First-principles data

Compound	Symmetry	System	Method	Remark	Result	experimental value
HfPt₂Cu	#139	-	DFT-HSE06	doubtful: it includes the strain energy of another functional's geometry	E_f -1.00 eV atom⁻¹	-
Rb₂SrZn₂SeS₃	#8	-	DFT-PBEsol	-	V/N 26.5 Å³ per atom	-
ordered Zr₀.₆₂₅Ti₀.₃₇₅N	#35	Hf_Zr (site 1 of 4), 1 in 10	DFT-PBEsol	-	N(E) within ~0.4 eV of EF 0.371 states/eV per atom	-
Ga2Al8P4Sb5As	C2	-	DFT-HSE06	-	calculated VBM–CBM gap 1.41 eV	-
CdGa₂Se₂Te₂	#1	neutral Va_Ga (site 2 of 2), 35-atom cell, from the pure elements	DFT-HSE06	doubtful: it includes the strain energy of another functional's geometry	energy of formation 3.41 eV	-
ZrTaC₂(100) surface	#129	8.0 Å film	DFT-PBEsol	-	N(E) within ~0.2 eV of EF 0.336 states/eV per atom	-
ZnTe	P6422	Ta substituting for Zn, 1 in 12	DFT-HSE06	-	calculated widest gap in the density of states around EF 0.628 eV; calculated E_LUMO − E_HOMO 0.628 eV	undoped ZnTe (F-43m): band gap = 2.26 eV
MgHf₂Zr	#99	Ca_Mg, 1 in 9	DFT-r2SCAN	doubtful: the reference from which the result counts may be unsound	change in cell volume per atom 1.771 %	-